DFT results

At the r²SCAN level, Gd2CF (space group R-3m) shows a volume of 16.9 Å³/atom. At the HSE06+D3 level, WO2F2 (space group Fmm2) shows a calculated band gap of 4.41 eV. According to HSE, thorium oxide selenide (space group #129) has a calculated band gap of 1.58 eV. When ThOSe (P4/nmm) is measured, the band gap is 1.65 eV (single crystal, single-crystal optical absorption). At the r²SCAN level, the SrPt3(10-14) surface (space group #166) shows a surface energy of 1.34 J/m2. According to r²SCAN+rVV10, dolomite (calcium magnesium dicarbonate) has a calculated least direct gap of 6.24 eV. At the r²SCAN level, Be2SiS4 (space group I-4) shows a density of 2.44 g/cm³, an energy above competing phases of 56 meV/atom and a cohesive energy of 4.41 eV/atom. At the GGA-PBE level, the dicobalt phosphide(111) surface (space group #225) (ISPIN = 1) shows a work function of 4.40 eV. According to DD-r²SCANH with spin-orbit coupling, Sr3Al2O5Cl2 (space group #139) has an excess of the least direct gap over the band gap by DD-r2SCANH of 0.79 eV. At the DD-r²SCANH with spin-orbit coupling level, Cu2GeI4 (space group #12) shows a calculated band gap of 3.06 eV. According to r²SCAN, samarium monoaluminate (space group #167) has an energy of formation of -3.61 eV/atom. Experiment gives SmAlO3 (perovskite, Pnma) a formation enthalpy of -1790 kJ/mol (298 K). According to BEEF-vdW, ScNi3 (space group #221) has an energy of formation of -0.42 eV/atom. At the HSE level, lutetium oxide chloride (space group #129) shows a calculated band gap of 6.27 eV. According to r²SCAN, HoPtAs (space group #194) has an energy of formation of -1.38 eV/atom. According to r²SCAN, Ac2RhSiAs (space group #129) has a net moment of 0.02 μB/atom. According to r²SCAN, the AgS2(101) surface (space group #58) has a work function of 5.28 eV. According to GGA-PBE, ThNi (space group I41/amd) has a density of 11.18 g/cm³, an energy above competing phases of 30 meV/atom, a cohesive energy of 5.94 eV/atom and a states at Fermi level of 0.98 per eV per atom.